Simulation summary

W$_2$Mn$_3$Si in No. 194, [0001] axis strained by -3.6%, remaining dimensions unchanged by AM05 => magnetic moment 0.58 μB/atom
Sr$_2$ZrMnO$_6$ in No. 123 by PBEsol (remark: doubtful) => density of states within about 0.2 eV of the Fermi level 0.159 states/eV per atom, spin polarisation near the Fermi level 90.42 %
CoFe in No. 65 by PBEsol => longest distance from Fe to its first shell of neighbours 2.437 Å
KLaHf$_2$O$_6$ in No. 121 by r2SCAN => hole mass (harmonic mean over directions) 1.306 m_e
chalcopyrite MgSiN2 in I-42d by PET-OMAD-S+D3(BJ) (machine-learned potential) => lowest optical phonon at the zone centre (negative if imaginary) 293.4 cm⁻¹
ZrSnSSe$_3$, ultrathin sheet, uniaxial ε = +3.6% along the shortest lattice translation by HSE03 (remark: doubtful: so small a gap may close between the k-points) => calculated band gap 0.10 eV
CuGa2Al3O8 in Cm, +3.38% shear strain between [001] and [010] by PBEsol => mean distance to the nearest neighbour 1.827 Å, shortest distance from Ga to its first shell of neighbours 1.801 Å, longest distance from Ga to its first shell of neighbours 1.890 Å
Os$_3$NiSb$_3$As$_5$ in No. 6 by PET-OMat-S (machine-learned potential) => bulk modulus 130 GPa
HgMnTe$_2$ in No. 8 by MACE-MPA-0 (machine-learned potential) => volume 35.0 Å³/atom
NiCo$_2$Al$_3$ in No. 164 by PBE => resistivity times mean free path, ρλ (mean over directions) 11.80 10⁻¹⁶ Ω m², resistivity times mean free path, ρλ (in the basal plane) 11.84 10⁻¹⁶ Ω m², resistivity times mean free path, ρλ (along c) 11.71 10⁻¹⁶ Ω m²
YInN$_2$ in No. 129 by HSE03 => calculated band gap 1.50 eV
Sn3SiO8 in Pmmm, -2% biaxial strain in the (010) plane by PET-OMat-S (machine-learned potential) => volume 11.1 Å³/atom
LiNbO3 in P4mm, +3.38% shear strain between [001] and [110] by GW (G0W0@PBE) => calculated band gap 3.38 eV [observed: unstrained LiNbO3 (R3c): optical gap 3.8 eV (single crystal, onset of fundamental absorption, approximate)]
gamma-molybdenum monocarbide, pressurized to 3 GPa by RPBE => density of states within about 0.2 eV of the Fermi level 0.218 states/eV per atom, mean Fermi velocity 5.501 10⁵ m/s
diindium tritelluride in No. 44, uniaxial [001] strain of +3% by PBE => volume 38.9 Å³/atom [observed: unstrained In2Te3 (F-43m): volume 35.18 Å³/atom (diffraction)]
NaLiTa$_2$Se$_6$ in No. 155 by LDA => calculated band gap 0.00 eV
CsCl-type CoGa, uniaxial [111] strain of -1.6% by PET-MAD-S 1.6 (machine-learned potential) => lowest optical phonon at the zone centre (negative if imaginary) 239.9 cm⁻¹
ordered Al$_{0.25}$Ga$_{0.75}$N in No. 156 by GW (G0W0@PBE) => calculated band gap 3.61 eV [observed: Al0.25Ga0.75N (alloy, amorphous): optical gap 4.1 eV (film, from transmission cutoff near 300 nm, UV-visible transmission)]
NaMg14V in P-6m2 by PBEsol => volume 22.3 Å³/atom
beta-tin(IV) nitride by MACE-MPA-0+D3(BJ) (machine-learned potential) (remark: without LO-TO splitting) => highest zone-center phonon 730 cm-1
ordered W$_{0.375}$Mo$_{0.625}$N in No. 164 by AM05 => density of states within about 0.4 eV of the Fermi level 0.390 states/eV per atom
In$_2$Ag$_3$Sn$_2$ in No. 12 by PET-OMat-S (machine-learned potential) => bulk modulus 47 GPa
intermetallic Y2MnNiPb2 in P-4m2 by RPBE => formation energy -0.27 eV/atom
Ge$_5$Si$_7$ in No. 156, uniaxial [1$\bar{1}$00] strain of +2% by PBEsol => volume 21.4 Å³/atom